compound  space group  system  method  remark  result  observed
Th2NBiO  I-4m2  -  r²SCAN  -  effective mass of electrons 0.50 m_0  -
Pt2Au3Ag2  C2/m  (100) surface, d_slab = 9.5 Å  GGA-PBEsol  -  surface energy σ 1.5 J m-2  -
YPd4Ga8  I4/mmm  -  GGA-PBEsol  -  D(E) averaged from about 0.4 eV below to about 0.4 eV above E_F 0.321 states/eV per atom; Voigt–Reuss–Hill shear modulus 48.15 GPa; polycrystalline Young's modulus (Hill) 127.7 GPa; elastic stiffness constant C11 192.5 GPa; elastic stiffness constant C12 99.30 GPa; elastic stiffness constant C13 78.95 GPa  -
HfSnS4  Imma  -  PET-MAD-S 1.6 (machine-learned potential)  -  transverse elastic wave velocity in the polycrystal 2.350 km s⁻¹; θ_D^el 271.1 K  -
RbNaMgO2  C2/c  (001) surface, 6.9 Å film  GGA-PBEsol  -  conduction band minimum below the vacuum level 2.0 eV  -
Ir3PtAl4  P4/mmm  (110) surface, d_slab = 6.2 Å  HSE  -  E_vac − E_F 4.9 eV  -
Zr3O  R-3c  substitutional Sn on the Zr site, substitution level 1/24  GGA-PBEsol  -  energy of substitution 0.5 eV  -
Zr2TiCN2  P3m1  substitutional Hf on the Zr site (next to 3 C and 3 N), substitution level 1/8  TM  -  D(E) averaged from about 0.4 eV below to about 0.4 eV above E_F 0.328 states/eV per atom  -
BaSr2In3  P4/mmm  -  optB88-vdW  -  D(E) averaged from about 0.2 eV below to about 0.2 eV above E_F 0.675 states/eV per atom  -
Pd2AlS3  Cm  -  WC  -  D(E) averaged from about 0.4 eV below to about 0.4 eV above E_F 0.326 states/eV per atom  -
Hf7C2N5  I4/mmm  substitutional Ti on the Hf site (site 3 of 4), with 14.3% titanium  HSE  -  D(E) averaged from about 0.4 eV below to about 0.4 eV above E_F 0.221 states/eV per atom  -
Cr4CoGaS8  F-43m  P substituting for S (next to 1 Co and 3 Cr), 1 in 32  r²SCAN  -  energy of substitution 0.7 eV  -
Co3Cu4  Imm2  -  PET-OMat-S (machine-learned potential)  without LO-TO splitting  highest Γ-point phonon frequency 267 cm⁻¹  -
Sr3Pd2Ge4  C2/m  (001) surface, d_slab = 17.5 Å  HSE  -  theoretical band gap 0.0 eV  -
Mo2S3Se  P-6m2  substitutional I on the S site (site 3 of 3), substitution level 1/18  vdW-DF2  -  theoretical maximum gap around the Fermi energy 0.400 eV; theoretical highest occupied to lowest unoccupied eigenvalue gap 0.000 eV  Mo2S3Se (alloy, P63/mmc): optical gap 1.79 eV (1 layer, photoluminescence)
BaHgAsF  P4/nmm  (100) surface, d_slab = 4.4 Å  HSE  -  conduction band minimum below the vacuum level 3.0 eV  -